We ran evGW0 from r2SCAN on LiAlSe2 [Pna21] and found that its least direct gap by evGW0 is 5.21 eV. When it is measured, the band gap is 3.6 eV (powder, optical band gap).
We ran evGW0 from r2SCAN on orthorhombic Zn2GaO2N [Cmc21] and found that its least direct gap by evGW0 is 3.06 eV.
When trigonal ZnHfN2 [P3m1] is calculated with evGW0 from r2SCAN, the least direct gap by evGW0 is 3.79 eV.
When La4O4Se3 [Amm2] is calculated with evGW0 from r2SCAN, the least direct gap by evGW0 is 2.92 eV. Measurements on it find a band gap of 1.9 eV (powder, diffuse reflectance).